## Na2W2O7 [Pnma]
DFT (r2SCAN) results
average volume per atom: 12.7 Å3/atom
expt.: Na2W2O7 (Cmce): volume 14.36 Å³/atom (diffraction)

## Sc2Ti4O11 [Cc]
DFT (r2SCAN) results
average volume per atom: 10.8 Å3/atom

## monoclinic HgPd3Au4Po4Te6 [C2/m]
DFT (r2SCAN) results
average volume per atom: 26.1 Å3/atom

## rock-salt BeO
r2SCAN+U results
average volume per atom: 5.9 Å3/atom
expt.: BeO (P63mc): volume 6.90 Å³/atom (diffraction)